The (10-1) surface of Sr4ON2 (P2/m) was studied in DFT-r2SCAN, where its surface energy per unit area equals 0.47 J/m².
Within DFT-r2SCAN, the (010) face of orthorhombic Pb3Pt2Sn5O20 (Cmmm) is found to have a VBM depth below vacuum of 7.02 eV.
trigonal GdBi11Ge12Te36 (P3) was studied in r2SCAN+rVV10, where its G-modulus equals 13 GPa and its elastic modulus (E) equals 34 GPa.
orthorhombic CuAl3Si2O10 (Pca21) (spin polarization neglected) was studied in DFT-r2SCAN, where its mean atomic volume equals 10.8 Å³ per atom.
As measured, SrGa2O4 (phase not stated) has an optical gap of 4.7 eV (optical absorption). monoclinic strontium gallate (P21) was studied in DFT-HSE06, where its theoretical E_g (direct) equals 4.81 eV, its theoretical band gap with SOC equals 4.81 eV, its calculated density equals 4.71 g/cm³ and its decomposition energy (negative if stable) equals -6 meV atom⁻¹.
In the lab, MoTe2 (P63/mmc) shows a bulk modulus of 39.4 GPa (by x-ray diffraction under pressure, on a powder). Within r2SCAN+rVV10, 3R-MoTe2 (R3m) is found to have a K_0 of 39 GPa.
tetragonal Nb4Ni14PbSb2 (I4/mmm) was studied in DFT-r2SCAN, where its formation enthalpy equals -0.20 eV/atom.
Y2RuO6 (P21/c) was studied in DFT-r2SCAN, where its formation enthalpy equals -2.55 eV/atom.
monoclinic KBa2ReO6 (P21/c) was studied in DFT-r2SCAN, where its Wulff-averaged surface energy equals 0.63 J/m², its area fraction of the dominant facet family in the Wulff shape equals 32 %, its equilibrium crystal shape (ECS) flatness equals 1, its elongation of the equilibrium crystal habit equals 1.03, its sphericity of the Wulff shape equals 0.94 and its 5 nm particle formation energy equals -2.392 eV/atom.
Within DFT (LDA), RuPt3 (R-3m) is found to have a G-modulus of 108 GPa and an elastic modulus (E) of 292 GPa.
Within DFT-r2SCAN, He_i in orthorhombic Ti2(CN2)N2 (Immm) (remark: in a cell of 14 atoms) is found to have a binding energy E_b of one inserted He atom of -0.14 eV and a volume change on inserting one He atom of 0.7 Å3.
monoclinic Cu3O2(O2) (C2/c) was studied in r2SCAN+U+rVV10, where its formation enthalpy equals -0.60 eV/atom.